{"formula": "monoclinic V2ZrH3", "sg": "Cc", "case": "element: H", "xc": "a learned potential, harmonic, on a structure that the potential relaxed and DFT didn't", "lowest Γ-point optical phonon frequency from a machine-learned potential (negative if imaginary) [cm-1]": 159, "highest Γ-point phonon frequency without LO-TO splitting (machine-learning potential) [cm-1]": 1544, "lowest phonon frequency at cell-doubling wavevectors from a machine-learning potential (negative if imaginary) [cm-1]": 113, "largest imaginary phonon frequency from a machine-learning potential (given as negative, 0 if none) [cm-1]": 0, "highest phonon frequency from a machine-learned interatomic potential [cm-1]": 1546, "mean phonon frequency ⟨ω⟩ (MLIP) [cm-1]": 758}
{"formula": "Sr2Pd2SiP", "sg": "P-6m2", "xc": "r2SCAN", "cell volume per atom [Å3/atom]": 22.8}
{"formula": "orthorhombic NiPS", "sg": "Pmn2_1", "xc": "r2SCAN", "remark": "the magnetic order is undecided", "max. atomic moment [μ_B]": 0.46, "μ_0M [T]": 0.15, "absolute DOS spin polarization at E_F [%]": 9, "FM stabilisation energy against the most favourable competing order [meV per magnetic atom]": 3}
{"formula": "orthorhombic Zn3PdMgPr", "sg": "Amm2", "xc": "r2SCAN", "volumetric mass density [g cm⁻³]": 6.95, "decomposition energy ΔE_d (compound minus competing phases) [meV/atom]": 26, "total density of states (TDOS) at E_F [per eV per atom]": 0.50}
{"formula": "trigonal RuAs2O6", "sg": "P-31m", "case": "temperature: 300", "xc": "r2SCAN", "lattice thermal conductivity along the most conductive direction at 300 K (BTE, r2SCAN) [W m-1 K-1]": 35.19, "mean κ_lat at 300 K with no phonon–isotope scattering (r2SCAN phonon BTE) [W m-1 K-1]": 33.54, "four-phonon (4ph) share of scattering among the phonons responsible for heat transport at 300 K from the Peierls–Boltzmann equation in r2SCAN [%]": 2, "phonon MFP at 50% of cumulative κ_L at 300 K from the Boltzmann transport equation with r2SCAN [nm]": 98.3}
{"formula": "AgAuS", "sg": "C2/m", "xc": "r2SCAN", "net magnetization [μB per atom]": 0.00}
{"formula": "hexagonal Os2B3", "sg": "P6_3/mmc", "xc": "r²SCAN+rVV10", "volumetric mass density [g cm⁻³]": 14.42, "decomposition energy ΔE_d (compound minus competing phases) [meV/atom]": -30, "cohesive energy (E_coh) [eV/atom]": 7.49, "total density of states (TDOS) at E_F [per eV per atom]": 0.16, "expt.": "density 14.48 g/cm³ (hexagonal, theoretical density)"}
{"formula": "cubic K2PdBr6 (potassium hexabromopalladate(IV))", "sg": "Fm-3m", "xc": "r²SCAN+rVV10", "maximum eigenvalue of the hole effective-mass tensor [m_0]": 1.31, "separation ΔE between the top valence band and the next lower band at the hole band edge [eV]": 0.00, "maximum electron or hole effective mass over all directions [m_0]": 1.31, "maximum DOS mass m_d* of the two carrier types [m_0]": 5.38}
{"formula": "orthorhombic Li5O4H3", "sg": "Ama2", "xc": "r2SCAN", "cell volume per atom [Å3/atom]": 7.8}
{"formula": "rhombohedral GaGe2Sb", "sg": "R3m", "xc": "r2SCAN", "volumetric mass density [g cm⁻³]": 5.39, "decomposition energy ΔE_d (compound minus competing phases) [meV/atom]": 56, "cohesive energy (E_coh) [eV/atom]": 3.33, "total density of states (TDOS) at E_F [per eV per atom]": 0.02}
{"formula": "orthorhombic Ac2GeTe7", "sg": "Cmm2", "xc": "r²SCAN+D4", "width of the photon-energy range with indefinite permittivity [eV]": 1.56, "chroma in the L*a*b* color space": 6, "color coordinate L*": 67, "CIELAB red–green component": 1, "color coordinate b*": 6, "smallest eigenvalue of the plasma frequency tensor [eV]": 0.51}
{"formula": "orthorhombic CdCaLi", "sg": "Imma", "xc": "PBEsol", "formation energy from the elements [eV/atom]": -0.24}
{"formula": "2H-MoTe2", "sg": "P63/mmc", "xc": "an independent-particle absorption spectrum (r²SCAN+D4, shifted to HSE06's gap)", "independent-particle electronic dielectric constant": 14.84, "static birefringence Δn (IPA)": 0.811, "index of refraction n(λ → ∞) at the independent-particle level": 3.85, "calculated energy of the absorption threshold above the fundamental gap [eV]": 0.18, "expt.": "electronic permittivity 8.4 (2H, along c, from reflectance at 1.6 um, at liquid-nitrogen temperature), size of the birefringence 1.54 (roughly, negative, for light of 1,550 nm, by spectroscopic ellipsometry, on exfoliated multilayer flakes), refractive index 4.84 (2H, at 1550 nm, in the basal plane, spectroscopic ellipsometry)"}
{"formula": "cubic AlCuLi2", "sg": "F-43m", "xc": "phonons alone in PBEsol, at 300 K", "300 K mean free path of conduction electrons [nm]": 13.6}
{"formula": "trigonal V2Tl2K2O7", "sg": "P-3m1", "xc": "r2SCAN", "cell volume per atom [Å3/atom]": 17.7}
{"formula": "hexagonal ordered Hf0.25Zr0.5Ti0.25", "sg": "P-6m2", "xc": "r2SCAN", "cell volume per atom [Å3/atom]": 21.7}